ZrTi₇C₂N₂ (Imm2, orthorhombic) / LAK (remark: doubtful: it includes the strain energy of another functional's geometry) / energy of mixing from Zr4CN and Ti4CN in the Cmmm structure: 24.61 meV/atom
Ca-Y-Pd-In compound CaYPd₄In₂ (P6̄m2, hexagonal) / DFT-PBEsol / elastic constant C33: 120.1 GPa / elastic constant C44: 30.15 GPa / Poisson's ratio (Hill average): 0.338 / longitudinal speed of sound in a polycrystal: 4.098 km/s / transverse speed of sound in a polycrystal: 2.026 km/s / elastic Debye temperature: 249.9 K
hexagonal close-packed Os / DFT-PBEsol / volume: 13.9 Å³ per atom [experimental value: volume = 13.99 Å³/atom (diffraction)]
InAlPAs (R3m), +1% biaxial strain in the (0001) plane / MS2 / calculated smallest direct gap: 1.655 eV
Ti (P6/mmm), +1.5% uniaxial strain along [0001], other dimensions held / DFT-PBEsol (remark: without LO-TO splitting) / highest zone-center phonon frequency: 218 cm⁻¹
iron gallium silicide (FeGa₂Si) (P6₃/mmc, hexagonal), -2.4% biaxial strain in the (0001) plane / DFT-r2SCAN (remark: without LO-TO splitting) / highest zone-center phonon frequency: 434 cm⁻¹
Sb₂Se₂Te (R3̄m, rhombohedral) / DFT (LDA) / lowest optical phonon at the zone centre (negative if imaginary): 59.97 cm⁻¹
Na₂GeBr₃Cl (Amm2, orthorhombic) / PET-OMat-S (machine-learned potential) (remark: doubtful: the cell and its end members may not have kept one structure) / energy of mixing from Na2GeBr4 and Na2GeCl4 in the Cmmm structure: 6.510 meV/atom
gallium aluminum arsenide (GaAl₅As₆) (P4̄m2, tetragonal) / B1WC / calculated smallest direct gap: 2.147 eV
strontium calcium selenide (SrCaSe₆) (P4̄, tetragonal) / DFT-r2SCAN / static dielectric constant: 21.7
lanthanum bismuth gallium oxide (LaBiGa₂O₆) (R3, rhombohedral) / SG4 / volume: 11.8 Å³ per atom
MgCd₃TeS₂Se (Pm, monoclinic) / DFT-r2SCAN / mean electronic relative permittivity: 5.610 / long-wavelength refractive index (mean over directions): 2.369
Y-Sc-Zn compound YSc₃Zn₄ (P4/mmm, tetragonal) / DFT-PBEsol (remark: without LO-TO splitting) / highest zone-center phonon frequency: 236 cm⁻¹
Hf₃ZrCN₃ (Pmmm, orthorhombic) / PET-OMAD-S (machine-learned potential) / bulk modulus: 249 GPa
Ca₂AgO₆I (R3, rhombohedral), +4.5% uniaxial strain along [1-100] / DFT-PBEsol / volume: 14.4 Å³ per atom
Ba2LaNbO6 (I4/m), +0.8% uniaxial strain along [100] / DFT-r2SCAN / lowest optical phonon at the zone centre (negative if imaginary): -56.41 cm⁻¹
Zn₆S₅Se (P31m, trigonal) / HSE12 / calculated smallest direct gap: 3.631 eV
Fr2Au6SeS3 (Cm) / r2SCAN0 (remark: doubtful: it includes the strain energy of another functional's geometry) / energy of mixing from FrAu3Se2 and FrAu3S2 in the P-3m1 structure: 1.691 meV/atom
Ir-Zn-Ga compound IrZnGa (P6̄2m, hexagonal) / LAK (remark: doubtful: it includes the strain energy of another functional's geometry) / formation energy: -0.35 eV per atom
iridium germanide (Ir₃Ge) (I4/mcm, tetragonal) / WC / calculated band gap: 0.00 eV
Cd₃Mg₃S₂Se₄ (P3m1, trigonal) / DFT-PBEsol / hole mass (harmonic mean over directions): 0.431 m_e / shear modulus (Hill average): 15.37 GPa / Young's modulus (Hill average): 41.97 GPa / elastic constant C11: 74.40 GPa / elastic constant C12: 44.34 GPa
vanadium antimonide (VSb₂) (I4/mcm, tetragonal), -2% biaxial strain in the (110) plane / WC / density of states within about 0.2 eV of the Fermi level: 0.820 states/eV per atom
VReS₃Te (P3m1, trigonal) / DFT-PBEsol / density of states within about 0.2 eV of the Fermi level: 0.756 states/eV per atom
Ga₄SnSb₂Te (I4̄2m, tetragonal), at 8 GPa / DFT-PBEsol (remark: without LO-TO splitting) / highest zone-center phonon frequency: 268 cm⁻¹